DFT results

TiSnSe4 (No. 156), +2.25% uniaxial strain along [0001], other dimensions held
functional: PET-MAD-S 1.6+D3(BJ) (machine-learned potential)
remark: without LO-TO splitting
highest Γ-point phonon frequency: 299 cm⁻¹

tetrataenite (NiFe), -1% biaxial strain in the (001) plane
functional: DFT (PBEsol)
remark: without LO-TO splitting
highest Γ-point phonon frequency: 300 cm⁻¹

BiSbSeTe2 (No. 160)
functional: PBE+D3(BJ)
remark: without LO-TO splitting
highest Γ-point phonon frequency: 170 cm⁻¹

InAlBN3 (No. 156)
functional: r2SCAN+rVV10
remark: without LO-TO splitting
highest Γ-point phonon frequency: 1113 cm⁻¹

anti-K2NiF4-type Sr4Sb2O, +2.25% shear strain between [100] and [001]
functional: DFT (PBEsol)
remark: without LO-TO splitting
highest Γ-point phonon frequency: 302 cm⁻¹

wurtzite gallium arsenide (No. 186), +2.4% biaxial strain in the (0001) plane, other dimensions held
functional: DFT (PBE)
remark: without LO-TO splitting
highest Γ-point phonon frequency: 232 cm⁻¹
lab value: GaAs (P63mc): highest zone-centre phonon 267 cm⁻¹ (nanostructure, Raman scattering at room temperature)

B20 osmium monosilicide
functional: DFT (PBEsol)
remark: without LO-TO splitting
highest Γ-point phonon frequency: 477 cm⁻¹

In2PAs (No. 115)
functional: DFT (PBE)
remark: without LO-TO splitting
highest Γ-point phonon frequency: 281 cm⁻¹